Crystal  Symmetry  Case  experimental value  Functional  Result
monoclinic copper germanium sulphide  Cc  -  formation enthalpy = -214 kJ/mol (by electromotive force measurements)  HSE06  ΔEf -0.43 eV atom⁻¹
AuCoCuSn3(10-10) surface  P-3m1  3.5-Å-thick slab  -  PET-OMat-S (machine-learned potential)  surface energy σ 0.76 J/m2